Calculated properties

GGA-PBEsol predicts that a (110)-oriented surface of NaCl-type LiI (12.8 Å thick) has a calculated band gap of 3.7 eV. In experiments on bulk LiI (Fm-3m), the band gap is 5.9 eV.
HSE predicts that a (11-20)-oriented surface of Cs2AgGaCl6 in P-3m1, #164 (14.8 Å thick) has a calculated band gap of 3.7 eV.
LDA predicts that NaCdSb in Pnma has a calculated band gap of 0.0 eV.
GLLB-SC predicts that the (110) surface of zinc-blende GaP in F-43m (11.7 Å film) has a calculated band gap of 2.2 eV. Experimentally, bulk GaP (zinc blende, F-43m) has a band gap of 2.34 eV (10 K).
HSE gives a thin (110)-oriented layer of MgO (≈10 Å thick, Mg → Zn substitution at the outermost Mg sites) a calculated band gap of 2.6 eV.
HSE06@PBE gives hexagonal La2O3 a calculated band gap of 5.8 eV. When it is measured, the band gap is 5.5 eV.
LDA predicts that a (0001)-oriented surface of low quartz (SiO2) (16.3 Å thick) has a calculated band gap of 3.7 eV. Experimentally, bulk SiO2 (quartz, P3121) has a band gap of 9.0 eV (approximate).
HSE06@PBE gives a (0001)-oriented surface of β-Si3N4 in P63/m, #176 (7.3 Å thick) a calculated band gap of 3.3 eV. When bulk Si3N4 (amorphous) is measured, the band gap is 5.0 eV (stoichiometric).
HSE06@PBE gives a (11-20)-oriented surface of ZnSiN2 in R3m, #160 (7.6 Å thick) a calculated band gap of 2.6 eV.
PBE0@PBE gives SiGe2N4 in P21/m, #11 a calculated band gap of 5.2 eV.
r²SCAN predicts that a (11-20)-oriented surface of Ti2AlC MAX phase (4.6 Å thick) has a calculated band gap of 0.0 eV. Experiment gives bulk Ti2AlC (MAX phase, P63/mmc) a band gap of 0 eV (a metal, no gap).
HSE predicts that the (110) surface of SrCa in P4/mmm (8.6 Å film) has a calculated band gap of 0.0 eV.
GGA-PBEsol gives a (100)-oriented surface of Nb2V2CN3 in Imm2, #44 (7.2 Å thick) a calculated band gap of 0.0 eV.
HSE predicts that zinc-blende AlN has a calculated band gap of 4.6 eV. Measurements on AlN (F-43m) find a band gap of 5.4 eV (zincblende, indirect).
GGA-PBEsol gives the (101) surface of BaZn2P2 in I4/mmm (7.6 Å film) a calculated band gap of 0.7 eV.
GGA-PBEsol gives rhombohedral Bi2Se3 in R-3m a calculated band gap of 0.3 eV. In experiments on it, the band gap is 0.3 eV (quintuple-layer structure, ARPES).
GGA-PBEsol predicts that an atomically thin sheet of MoW2S3Se3 has a calculated band gap of 1.7 eV.
HSE06@PBE predicts that a (100)-oriented surface of GaPO4 in I-4, #82 (10.0 Å thick) has a calculated band gap of 5.0 eV. Experiment gives bulk GaPO4 (P3121) a band gap of 7.1 eV.
HSE06@PBE gives a (10-10)-oriented surface of wurtzite AlAs in P63mc, #186 (14.0 Å thick) a calculated band gap of 2.2 eV. In experiments on bulk AlAs (zincblende, F-43m), the band gap is 2.13 eV (300 K, indirect).
GGA-PBEsol predicts that the (100) surface of TaVO4 in Cmmm (6.6 Å film) has a calculated band gap of 0.0 eV.
r²SCAN gives a (010)-oriented surface of B33 ZrNi (9.9 Å thick) a calculated band gap of 0.0 eV. When bulk ZrNi (CrB type, Cmcm) is measured, the band gap is 0 eV (a metal, no gap).
GGA-PBEsol predicts that a (110)-oriented surface of rock-salt LiCl (10.7 Å thick) has a calculated band gap of 5.2 eV. In experiments on bulk LiCl (rock salt, Fm-3m), the band gap is 9.4 eV (mostly low-temperature values).
GGA-PBE gives a (11-20)-oriented surface of ZrTaN2 in P-6m2, #187 (7.7 Å thick) a calculated band gap of 0.0 eV.
PW91 gives ordered Cs0.5K0.5Br in R-3m, #166 a calculated band gap of 4.3 eV.
HSE06@PBE gives ordered Sn0.5Ge0.5O2 in I41md, #109 a calculated band gap of 2.8 eV.
PBE0@PBE predicts that a (110)-oriented surface of altaite (PbTe) (13.6 Å thick) has a calculated band gap of 1.8 eV. As measured, bulk PbTe (cubic, Fm-3m) has a band gap of 0.31 eV (298 K).
HSE06@PBE gives a (110)-oriented surface of rutile SnO2 (6.8 Å thick) a calculated band gap of 2.6 eV. As measured, bulk SnO2 (rutile, P42/mnm) has a band gap of 3.8 eV (powder, UV-vis-NIR diffuse reflectance).
GGA-PBEsol predicts that a (11-20)-oriented surface of GaAlNAs in R3m, #160 (7.1 Å thick) has a calculated band gap of 0.4 eV.
r²SCAN predicts that a (001)-oriented surface of ordered W0.5Mo0.5Si2 in I41/amd, #141 (7.8 Å thick) has a calculated band gap of 0.0 eV.
PBE0@PBE gives BAlN2 in P3m1, #156 a calculated band gap of 6.2 eV.
GGA-PBE predicts that TaNiAl2 in I-4m2, #119 has a calculated band gap of 0.0 eV.
GGA-PBE gives a (110)-oriented surface of zinc-blende HfC (7.1 Å thick) a calculated band gap of 0.3 eV.